DFT results

Task: estimate the HSE06 result for TlI (space group F-43m, cubic).
Answer: computed band gap 3.23 eV
Measurements on TlI (Cmcm) find a band gap of 2.79 eV.

Q: What does r2SCAN+U+rVV10 give for kieserite-type NiSeO4·H2O?
A: The computed least direct gap is 3.95 eV.

Task: estimate the r2SCAN result for CrSbS (space group P213).
Answer: volume 20.1 Å³ per atom

Task: estimate the vdW-DF3-opt2 result for KPdO (space group Cmme) (remark: the magnetic order is undecided).
Answer: magnetic moment 0.06 μB per atom

Q: What does r2SCAN+U give for Cs3MnCl5 (space group I4/mcm, tetragonal)?
A: The formation energy is -2.09 eV per atom.

Task: estimate the r2SCAN result for Mg2Rh2Zn3Pb (space group P6_3/mmc, hexagonal) (treated as non-magnetic).
Answer: shear modulus 20 GPa and Young's modulus 56 GPa

Task: estimate the r2SCAN+rVV10 result for Cs3AuSe2 (space group R-3c).
Answer: magnetic moment 0.00 μB per atom

Q: What does r2SCAN give for Mo5Si2N8 (space group R3m, rhombohedral)?
A: The magnetic moment is 0.00 μB per atom.

Task: estimate the r2SCAN result for Hf4OsIrGe2 (space group Amm2, orthorhombic).
Answer: volume 18.3 Å³ per atom

Q: What does r2SCAN+rVV10 give for Na4Sr2SnAs4 (space group P63cm)?
A: The mass that the first step takes up as O2 is 1.3 %.

Q: What does r2SCAN+U give for Ba4Fe4O11 (space group Cmmm, orthorhombic)?
A: The density is 6.22 g/cm³.

Q: What does HSE06 give for chalcopyrite CuInS2 (space group I-42d, tetragonal)?
A: The computed band gap is 1.20 eV.
In experiments on CuInS2 (I-42d), the band gap is 1.53 eV (chalcopyrite, single crystal, 300 K, spectroscopic ellipsometry).

Q: What does PBE give for Cs2HgO2 (space group I4/mmm, tetragonal)?
A: The density is 5.51 g/cm³, the energy above competing phases is -237 meV/atom and the cohesive energy is 2.61 eV/atom.

Task: estimate the r2SCAN+U result for Sr2CoOsO6 (space group P-1, triclinic).
Answer: volume 12.3 Å³ per atom

Task: estimate the HSE06 result for SnGeS2 (space group Pmc2_1, orthorhombic).
Answer: computed band gap 0.47 eV

Task: estimate the r2SCAN result for Ba2Rh3CuP4 (space group C222).
Answer: magnetic moment 0.00 μB per atom

Task: estimate the r2SCAN+rVV10 result for BaGeTeO6 (space group P312, trigonal).
Answer: magnetic moment 0.00 μB per atom

Q: What does r2SCAN give for FrBaBiO4 (space group I4mm, tetragonal)?
A: The magnetic moment is 0.00 μB per atom.

Task: estimate the r2SCAN result for Rb4CoO2F3 (space group Cmmm, orthorhombic).
Answer: density 3.40 g/cm³, energy above competing phases 90 meV/atom and cohesive energy 3.81 eV/atom

Task: estimate the PBE result for CrCl3 (space group R-3c).
Answer: density 3.11 g/cm³ and cohesive energy 3.14 eV/atom
As measured, CrCl3 (hexagonal) has a density of 2.87 g/cm³ (298 K). As measured, CrCl3 (phase not stated) has a cohesive energy of 3.19 eV per atom (heats of formation).

Task: estimate the r2SCAN result for NbRhP (space group Pnma).
Answer: density 8.85 g/cm³, energy above competing phases -60 meV/atom, cohesive energy 6.06 eV/atom and states at Fermi level 0.59 per eV per atom

Task: estimate the PBE result for LaPdTe (space group P4/nmm, tetragonal).
Answer: density 7.43 g/cm³, energy above competing phases 234 meV/atom, cohesive energy 4.47 eV/atom and states at Fermi level 0.31 per eV per atom

Q: What does HSE06 give for LiLaS2 (space group Pmmn, orthorhombic)?
A: The magnetic moment is 0.00 μB per atom.

Task: estimate the r2SCAN result for Zr2NiP2 (space group P6_3/mmc, hexagonal).
Answer: formation energy -1.42 eV per atom